When ordered BaS₀.₂₅Se₀.₇₅ (space group #166) is calculated with LDA, the theoretical minimum direct band gap is 2.049 eV. We ran HSE06 on Sr2Ta2O7 (space group Cmc21) (+1.5% uniaxial strain along [010], other dimensions held) and found that its theoretical minimum direct band gap is 4.371 eV. When unstrained Sr2Ta2O7 (Cmcm) is measured, the band gap is 4.5 eV. When ordered In₀.₈₇₅Al₀.₁₂₅As (space group #38) is calculated with HSE06, the theoretical minimum direct band gap is 0.668 eV. When brannerite-type zinc metavanadate (space group #12) (+2% uniaxial strain along [001]) is calculated with WC, the theoretical minimum direct band gap is 2.326 eV. In the lab, unstrained ZnV2O6 (C2/m) shows a smallest direct gap of 2.6 eV (powder, diffuse reflectance). When antimony(III) telluride (space group #164) (+2% uniaxial strain along [1-100]) is calculated with HSE06+D3, the theoretical minimum direct band gap is 0.539 eV, the elastic strain energy is 2.279 meV per atom and the uniaxial tensile stress (negative in compression) is 1.120 GPa. We ran HSE06 on ordered Ta₁.₅Nb₀.₅O₅ (space group #8) (at 8 GPa) (remark: doubtful: the cell's symmetry or starting geometry may have kept it from a lower structure) and found that its theoretical minimum direct band gap is 4.111 eV and its reciprocal of the direction-averaged inverse hole effective mass is 2.488 m_0. We ran mBJ on Sc₂InGaO₆ (space group #146) (+1.5% uniaxial strain along [11-20]) and found that its theoretical minimum direct band gap is 5.157 eV. We ran HSE06 on 1T-HfSe2 (space group P-3m1) and found that its theoretical minimum direct band gap is 2.244 eV. In experiments on HfSe2 (P-3m1), the smallest direct gap is 2.02 eV (1T, reflectivity).